Computed values

- C11b moly disilicide, -0.8% axial strain in the [110] direction: DFT-PBE volume 13.5 Å³/atom; vs measured: unstrained MoSi2 (I4/mmm): volume = 13.42 Å³/atom (diffraction)
- LaLuAl2O6 (R32): DFT-r2SCAN volume 10.4 Å³/atom
- CoNiB (Fmmm), at 4 gigapascals: DFT-PBEsol volume 8.3 Å³/atom
- TiO2 (titanium(IV) oxide) (P3221): MACE-MPA-0+D3(BJ) (machine-learned potential) volume 18.7 Å³/atom; vs measured: TiO2 (P42/mnm): volume = 10.41 Å³/atom (diffraction)